Formula; Symmetry; Case; Method; Remark; Result; experimental value
YMnO3; P63cm; on the r2SCAN+U structure; PBEsol+DMFT at 600 K, paramagnetic; -; computed band gap Eg 1.5 eV; optical gap = 1.35 eV (powder, absorption edge)
tetragonal dicobalt boride; I4/mcm, No. 140; -; HSEsol; -; magnetic moment 1.0 μ_B/atom; saturation moment per atom = 0.507 μB (printed per 3d atom)
cubic Cs₂KMnF₆; Fm-3m, No. 225; -; HSE06+D3; -; "isotropic shear modulus 19.5 GPa; orientation-averaged Young's modulus 50.1 GPa; isotropic Poisson's ratio 0.287"; -
tetragonal URu₂Si₂; I4/mmm, No. 139; -; hybrid DFT (HSE06); -; formation energy per atom -1.1 eV atom⁻¹; -
galena (lead sulfide); Fm-3m, No. 225; on the r2SCAN+rVV10 structure; DFT (r2SCAN); -; ion-clamped dielectric constant 14.4; electronic permittivity = 18.5 (298 K)
Hg3AsS4Cl; P63mc; -; DFT (PBE); -; formation energy per atom -0.2 eV atom⁻¹; -
monoclinic KInSe₂; C2/c, No. 15; -; DFT (PBE); -; "a-axis length 11.668 Å; lattice constant b 11.683 Å; c lattice constant 15.939 Å; interaxial angle β 99.59 °"; -
eulytine (bismuth orthosilicate); -; -; LAK; -; "elastic stiffness constant C33 140 GPa; elastic stiffness constant C44 50.8 GPa; elastic stiffness constant C66 50.8 GPa"; -
MnP-type NiSi; Pnma; -; r2SCANh; -; "a-axis length 5.082 Å; lattice constant b 3.347 Å; c lattice constant 5.524 Å"; a = 5.173, b = 3.338, c = 5.605 Å (diffraction, on the paper's own axes)
beta-potassium hexafluoroaluminate; -; -; PET-MAD (a learned potential that was trained on r2SCAN), at its own relaxed structure and not DFT's; -; volume 15 A^3/atom; -
orthorhombic zinc monoantimonide; -; -; r2SCAN+rVV10; -; "a-axis length 6.186 Å; lattice constant b 7.690 Å; c lattice constant 8.087 Å"; a = 6.218, b = 7.741, c = 8.115 Å (diffraction, on the paper's own axes)
SmPO4; P21/c; -; DFT (PBEsol); -; static relative permittivity 12; static permittivity = 11.1 (ceramic, microwave frequency)
orthorhombic yttrium fluoride; Pnma, No. 62; -; r2SCANh; -; formation energy per atom -4.5 eV atom⁻¹; formation enthalpy = -1770.8 kJ/mol
orthorhombic BaV₂O₆·H₂O; P2₁2₁2₁, No. 19; -; optB88-vdW; -; "isotropic shear modulus 17.9 GPa; orientation-averaged Young's modulus 46.1 GPa; isotropic Poisson's ratio 0.286; elastic stiffness constant C11 64.0 GPa; elastic stiffness constant C12 32.3 GPa; elastic stiffness constant C13 25.8 GPa"; -
cubic LaV₂Al₂₀; Fd-3m, No. 227; -; r2SCAN0; -; volume 16 A^3/atom; volume = 16.99 Å³/atom (diffraction)
C15 TaV₂; -; -; r2SCANh; -; a-axis length 7.085 Å; a = 7.16 Å (diffraction)
orthorhombic beryllium aluminate; Pnma, No. 62; -; DFT (r2SCAN); -; formation energy per atom -3.2 eV atom⁻¹; formation enthalpy = -2300.8 kJ/mol (chrysoberyl, 298.15 K)
kieserite-type FeSO₄·H₂O; -; -; MS2; -; computed minimum direct band gap 1.81 eV; -
rhombohedral boron carbide; R-3m, No. 166; -; PET-OMat, Reuss's bound at 300 K, on a structure that the potential relaxed and DFT didn't; -; bulk modulus B 217 GPa; bulk modulus = 241 GPa (polycrystal, 295 K, ultrasonic pulse-echo overlap)
Zn2MoO4(SeO3); P21; -; DFT (LDA); -; volume 13 A^3/atom; volume = 13.87 Å³/atom (293 K, diffraction)
rhombohedral cadmium chloride; R-3m, No. 166; -; r2SCAN+D3; the highest of several in any direction; longitudinal-optical (LO) phonon frequency at the Brillouin zone center 237 1/cm; -
B2 nitinol; Pm-3m, No. 221; -; rVV10; -; a-axis length 3.019 Å; a = 3.01 Å (B2, approximate value, 50 at.% Ni)
marcasite-type RuSb2; Pnnm; -; optB86b-vdW; -; "longitudinal elastic wave velocity 5.09 km/s; transverse speed of sound 3.01 km/s; Debye temp. 353 K"; Debye temperature = 359 K (single crystal, calorimetric, specific heat)
CsTmCdTe3; Cmcm; -; rev-vdW-DF2; 4f levels left out; computed band gap Eg 1.4 eV; band gap = 2.01 eV (orthorhombic)